{"compound": "CsAgO", "space_group": "I4/mmm", "system": "started as I4/m", "method": "revPBE", "remark": "doubtful: it includes the strain energy of another functional's geometry", "energy relative to the I4/mmm structure [meV/atom]": -0.23}
{"compound": "Mg10AlAs", "space_group": "Amm2", "system": "+2.4% uniaxial strain along [010], other dimensions held", "method": "PBEsol", "remark": "doubtful", "energy relative to the unstrained cell [meV/atom]": 2.719}
{"compound": "orthorhombic Pb2TiSnO6", "space_group": "Amm2, orthorhombic", "method": "PW91", "remark": "doubtful", "hole mass (harmonic mean over directions) [m_e]": 0.640}
{"compound": "NiFe", "space_group": "C2/m", "system": "-0.75% biaxial strain in the (001) plane", "method": "LDA", "density of states within about 0.2 eV of the Fermi level [states/eV per atom]": 0.837, "mean Fermi velocity [10⁵ m/s]": 3.152, "spin polarisation near the Fermi level [%]": -61.32, "largest spin moment on one atom [μB]": 2.657, "experiment": "unstrained Fe0.5Ni0.5 (alloy, Fm-3m): ordered moment 2.6 μB (for Fe, neutron diffraction and magnetometry)"}
{"compound": "Hg3SSeTe", "space_group": "P3m1", "method": "PBE+D3", "lowest optical phonon at the zone centre (negative if imaginary) [cm⁻¹]": 11.93}
{"compound": "CoTi2", "space_group": "Fm-3m", "method": "MACE-MPA-0 (machine-learned potential)", "remark": "without LO-TO splitting", "top optical phonon [cm-1]": 243}
{"compound": "orthorhombic CoCuSn8", "space_group": "C222, orthorhombic", "method": "PBE", "remark": "doubtful: it includes the strain energy of another functional's geometry", "energy of formation [eV/atom]": 0.01}
{"compound": "antiperovskite Sr3PbO", "space_group": "Pm-3m, cubic", "method": "PBE+D3(BJ)", "shear modulus (Hill average) [GPa]": 36.38, "Young's modulus (Hill average) [GPa]": 85.01, "elastic constant C11 [GPa]": 85.98, "elastic constant C12 [GPa]": 21.10, "elastic constant C44 [GPa]": 39.27, "Poisson's ratio (Hill average)": 0.168}
{"compound": "NiO (nickel oxide)", "system": "2D slab", "method": "rSCAN", "net moment [μB/atom]": 0.61}
{"compound": "rhombohedral Al2NP", "space_group": "R3m, rhombohedral", "system": "-2% biaxial strain parallel to (0001)", "method": "PBE+D3(BJ)", "lattice constant a [Å]": 3.376, "lattice constant c [Å]": 17.53, "density [g/cm³]": 2.849, "mean distance to the nearest neighbour [Å]": 2.012, "shortest distance from Al to its first shell of neighbours [Å]": 1.897, "longest distance from Al to its first shell of neighbours [Å]": 2.018}
{"compound": "hcp Mg", "space_group": "P63/mmc", "method": "vdW-DF-cx", "remark": "doubtful", "mean Fermi velocity [10⁵ m/s]": 9.261}
{"compound": "Sn3GeSi3", "space_group": "Cm", "method": "PET-OMAD-S (machine-learned potential)", "volume [Å³/atom]": 26.0}
{"compound": "monoclinic ordered LuTa0.5Nb0.5O4", "space_group": "P2, monoclinic", "system": "under uniaxial strain of -2.25% in the [100] direction", "method": "LDA", "computed band gap [eV]": 3.72}
{"compound": "orthorhombic Pt5Ga3", "space_group": "Cmmm, orthorhombic", "method": "PBEsol", "density of states within about 0.2 eV of the Fermi level [states/eV per atom]": 0.345}
{"compound": "Hg2CuTi-type Ti2CoSi", "system": "+2% biaxial strain parallel to (001)", "method": "PBE", "net moment [μB/atom]": 0.75}
{"compound": "monoclinic Cu3Al5", "space_group": "Pm, monoclinic", "system": "-3.6% biaxial strain parallel to (001)", "method": "WC", "density of states within about 0.2 eV of the Fermi level [states/eV per atom]": 0.274}
{"compound": "orthorhombic PtCuSn2", "space_group": "Pnnm, orthorhombic", "method": "PBE", "volume [Å³/atom]": 20.0}
{"compound": "orthorhombic BaCrSTe", "space_group": "Pmm2, orthorhombic", "method": "PBE", "density of states within about 0.2 eV of the Fermi level [states/eV per atom]": 0.294, "spin polarisation near the Fermi level [%]": 99.83, "largest spin moment on one atom [μB]": 3.554}
{"compound": "tetragonal Li2PbNAs", "space_group": "P4/mmm, tetragonal", "system": "-0.5% biaxial strain parallel to (001)", "method": "optB88-vdW", "lowest optical phonon at the zone centre (negative if imaginary) [cm⁻¹]": -58.17}
{"compound": "K2CuSbCl6", "space_group": "Fm-3m", "method": "revPBE", "remark": "doubtful: it includes the strain energy of another functional's geometry", "energy of formation [eV/atom]": -1.13}
{"compound": "2H-tin disulfide", "system": "+1.6% biaxial strain parallel to (0001)", "method": "PBE+D3(BJ)", "remark": "doubtful", "lattice constant c [Å]": 5.712, "strain normal to the (0001) plane [%]": -1.500, "experiment": "unstrained SnS2 (CdI2 type (C6), P-3m1): c = 5.901 Å"}
{"compound": "monoclinic Au2P3", "space_group": "C2/m, monoclinic", "method": "PBEsol", "volume [Å³/atom]": 18.8, "experiment": "volume 18.77 Å³/atom (diffraction)"}
{"compound": "orthorhombic PbSnO2", "space_group": "Cmc21, orthorhombic", "method": "r2SCAN+rVV10", "remark": "doubtful: it includes the strain energy of another functional's geometry", "energy of formation [eV/atom]": -1.33}
{"compound": "orthorhombic TiVSi4", "space_group": "F222, orthorhombic", "system": "at a pressure of 1.5 GPa", "method": "PBEsol", "volume [Å³/atom]": 13.0}